Task: estimate the DFT-PBE result for Pb2SnS2Se (P3m1).
Answer: average volume per atom 27.4 Å³ per atom

Q: What does MACE-MPA-0 (machine-learned potential) give for IrCo (C2/m)?
A: The average volume per atom is 12.9 Å³ per atom.

Task: estimate the SevenNet-0 (machine-learned potential) result for TaNbN2 (Imm2).
Answer: average volume per atom 11.0 Å³ per atom

Task: estimate the vdW-DF-C09 result for In4BP5 (Cm).
Answer: average volume per atom 22.5 Å³ per atom

Task: estimate the DFT-PBEsol result for LiBiO3 (R-3c).
Answer: average volume per atom 12.0 Å³ per atom

Q: What does DFT-PBE give for NiMoP2 (P63/mmc)?
A: The average volume per atom is 13.6 Å³ per atom.

When NiWO4 (P2/c) is measured, the volume is 10.65 Å³/atom (diffraction).
Q: What does DFT-PBEsol give for NiWO4 (P2/c)?
A: The average volume per atom is 10.4 Å³ per atom.

Q: What does DFT-PBEsol give for TiMoWNiGe8 (Pm)?
A: The average volume per atom is 15.7 Å³ per atom.

Q: What does DFT-PBEsol give for Ag2Cu2Al (I4mm)?
A: The average volume per atom is 14.1 Å³ per atom.

As measured, LiZn (Fd-3m) has a volume of 15.14 Å³/atom (diffraction).
Task: estimate the DFT (LDA) result for LiZn (Fd-3m).
Answer: average volume per atom 13.1 Å³ per atom

Task: estimate the PBE+D3(BJ) result for BiSbSeTe2 (P21/m).
Answer: average volume per atom 31.0 Å³ per atom

In the lab, BN (F-43m) shows a volume of 5.91 Å³/atom (diffraction).
Q: What does DFT-r2SCAN give for zinc blende BN?
A: The average volume per atom is 5.9 Å³ per atom.

Q: What does DFT-PBEsol give for InGa3AlPAs4 (Cm)?
A: The average volume per atom is 23.2 Å³ per atom.

Task: estimate the DFT (LDA) result for β-Sn3N4.
Answer: average volume per atom 15.9 Å³ per atom

Experiment gives Li2GeO3 (Cmc21) a volume of 10.66 Å³/atom (diffraction).
Q: What does MACE-MPA-0 (machine-learned potential) give for Li2GeO3 (Cmc21)?
A: The average volume per atom is 11.1 Å³ per atom.

Task: estimate the DFT-PBEsol result for TaNb3O10 (Cm).
Answer: average volume per atom 13.7 Å³ per atom

Task: estimate the DFT-PBEsol result for MgZnCdO3 (Cm).
Answer: average volume per atom 13.2 Å³ per atom

In the lab, W (Im-3m) shows a volume of 15.85 Å³/atom (diffraction).
Task: estimate the AM05 result for W (Im-3m).
Answer: average volume per atom 15.4 Å³ per atom

Task: estimate the DFT-PBE result for Al2SbAs (P-4m2).
Answer: average volume per atom 26.8 Å³ per atom

As measured, SrTiO3 (I4/mcm) has a volume of 11.84 Å³/atom (diffraction).
Task: estimate the RPBE result for tetragonal SrTiO3 (remark: doubtful).
Answer: average volume per atom 12.5 Å³ per atom

Task: estimate the MACE-MPA-0 (machine-learned potential) result for Pb8SeS3Te4 (R-3m).
Answer: average volume per atom 31.7 Å³ per atom

Task: estimate the DFT-PBEsol result for Pt3Te4S2 (R3).
Answer: average volume per atom 21.9 Å³ per atom

Task: estimate the DFT-PBE result for Fe3Co2Ni (Cmmm).
Answer: average volume per atom 11.5 Å³ per atom

Task: estimate the PET-OMat-S (machine-learned potential) result for GdTh2Fe9 (R3m).
Answer: average volume per atom 15.6 Å³ per atom

Task: estimate the MEAM (force field) result for PtCu2 (I4/mmm) (remark: doubtful: it relaxed to a cell whose proportions differ from the given one's by over 8%).
Answer: average volume per atom 13.0 Å³ per atom

Task: estimate the DFT-PBEsol result for Al5P3As2 (Imm2).
Answer: average volume per atom 21.4 Å³ per atom

Task: estimate the DFT-PBEsol result for Si7Ge (P-43m).
Answer: average volume per atom 20.4 Å³ per atom

Q: What does DFT-PBE give for Si2GeO6 (C2)?
A: The average volume per atom is 13.6 Å³ per atom.

Q: What does PBE+D3(BJ) give for CdSn5O6 (Pm)?
A: The average volume per atom is 17.1 Å³ per atom.

Task: estimate the MACE-MPA-0 (machine-learned potential) result for La2PtAuAl6 (Cm).
Answer: average volume per atom 20.7 Å³ per atom

Task: estimate the DFT (LDA) result for Al3InN4 (Pmmm).
Answer: average volume per atom 9.2 Å³ per atom

Q: What does PET-OMAD-S (machine-learned potential) give for PdTeSe (P213)?
A: The average volume per atom is 21.5 Å³ per atom.